Calculated properties

* MnFe₃Te₄ in P-43m, no. 215: AM05 (remark: not the ground state) theoretical bandgap 0.0 eV
* diaspore-type HGaO₂ (010), 7.4 Å film: DFT-HSE06 theoretical bandgap 4.4 eV [experimental value: HGaO2 (Pnma): band gap = 4.9 eV (nanostructure, UV-vis absorption)]